DFT results

- trigonal Zr3STe5 (P3m1, No. 156): DFT-LDA volume 27 Å³/atom
- orthorhombic Sr2MgP2 (Cmc21, No. 36): r2SCAN meta-GGA volume 27 Å³/atom
- trigonal NaLiZnS2 (P3m1, No. 156): r2SCAN meta-GGA volume 18 Å³/atom
- rhombohedral CdZnS2 (R3m, No. 160): GGA-PBEsol volume 22 Å³/atom
- C2HgN2 (I-42d), at 1 GPa: rVV10 volume 19 Å³/atom; vs experiment: C2HgN2 (I-42d) at ambient pressure: volume = 20.90 Å³/atom (diffraction)
- triclinic In2AlGaSe6 (P1, No. 1), under 2 GPa pressure: r2SCAN+D3(BJ)-ATM volume 26 Å³/atom
- rhombohedral In3Al2N3As2 (R3m, No. 160), under 1.5 GPa pressure: HISS volume 17 Å³/atom
- Pd2Au2Zn (I4/mmm): HSE06 hybrid DFT volume 16 Å³/atom
- rhombohedral Ra2LaBiO6 (R-3, No. 148): optB88-vdW volume 18 Å³/atom
- orthorhombic TiRu2RhAl2 (Cmmm, No. 65), under uniaxial strain of +1.2% in the [010] direction: GGA-PBEsol volume 14 Å³/atom
- orthorhombic InAl3PAs3 (Pmm2, No. 25), under uniaxial strain of -3% in the [010] direction: r2SCAN meta-GGA volume 23 Å³/atom
- tetragonal MgY2SiN4 (I-42m, No. 121): GGA-PBEsol volume 14 Å³/atom